crystal, space group, system, method, remark, result, expt.
chalcopyrite CuInS2, -, +3% uniaxial strain along [100], GGA-PBEsol, -, lattice parameter c 10.92 angstrom; crystallographic density D_x 4.816 g/cm3; mean nearest-neighbor separation 2.339 angstrom; shortest Cu nearest-neighbour distance 2.287 angstrom; largest Cu–ligand distance in the first coordination shell 2.291 angstrom; mean lateral strain ε_lat -1.180 %, "unstrained CuInS2 (chalcopyrite, I-42d): a = 5.52, c = 11.06 Å, density = 4.75 g/cm³"
C14H8N2, P21, -, r²SCAN+D3(BJ), doubtful: this method may have relaxed the cell to another structure than the given one, lattice parameter c 11.49 angstrom; crystallographic density D_x 1.397 g/cm3, "a = 3.78, b = 11.368, c = 12.089 Å (single crystal, 173 K, single-crystal diffraction, on the paper's own axes)"
beta-CNb2, -, -2% uniaxial strain along [11-20], r²SCAN, -, lattice parameter c 4.972 angstrom; crystallographic density D_x 7.866 g/cm3; mean nearest-neighbor separation 2.168 angstrom; shortest Nb nearest-neighbour distance 2.163 angstrom; largest Nb–ligand distance in the first coordination shell 2.215 angstrom; mean lateral strain ε_lat 0.614 %, "unstrained CNb2 (hexagonal, P-31m): a = 5.417, c = 4.972 Å; unstrained CNb2 (phase not stated): density = 7.8 g/cm³"
thallium telluride Tl2Te, P-3m1, -, HSE, -, lattice parameter c 5.634 angstrom; crystallographic density D_x 7.879 g/cm3; mean nearest-neighbor separation 3.243 angstrom; shortest Tl nearest-neighbour distance 3.243 angstrom; largest Tl–ligand distance in the first coordination shell 3.600 angstrom, -
Au4Ge, I-42m, -, r²SCAN, doubtful, lattice parameter c 5.510 angstrom, -
Mn5Fe2Co3, P4/mmm, -1% biaxial strain in the (100) plane, GGA-PBEsol, -, lattice parameter c 13.86 angstrom; crystallographic density D_x 8.640 g/cm3; mean nearest-neighbor separation 2.408 angstrom; shortest Fe nearest-neighbour distance 2.399 angstrom; largest Fe–ligand distance in the first coordination shell 2.404 angstrom; strain perpendicular to the (100) plane 1.253 %, -
α-Ta2C, P-3m1, -3% biaxial strain in the (10-10) plane, r²SCAN, -, lattice parameter c 4.797 angstrom; crystallographic density D_x 15.54 g/cm3; mean nearest-neighbor separation 2.154 angstrom; shortest C nearest-neighbour distance 2.154 angstrom; largest C–ligand distance in the first coordination shell 2.206 angstrom; strain perpendicular to the (10-10) plane 2.245 %, "unstrained Ta2C (Mo2C type, pseudohexagonal, P-3m1): a = 3.104, c = 4.941 Å; unstrained Ta2C (P-3m1): density = 15.1 g/cm³ (298 K)"
gadolinium manganese silicide GdMnSi, P4/nmm, -1% biaxial strain in the (100) plane, GGA-PBEsol, -, lattice parameter c 6.985 angstrom; crystallographic density D_x 7.493 g/cm3; mean nearest-neighbor separation 2.561 angstrom; shortest Si nearest-neighbour distance 2.385 angstrom; largest Si–ligand distance in the first coordination shell 2.398 angstrom; strain perpendicular to the (100) plane 1.009 %, "unstrained GdMnSi (P4/nmm): a = 4.016, c = 7.16 Å (polycrystal, powder X-ray diffraction)"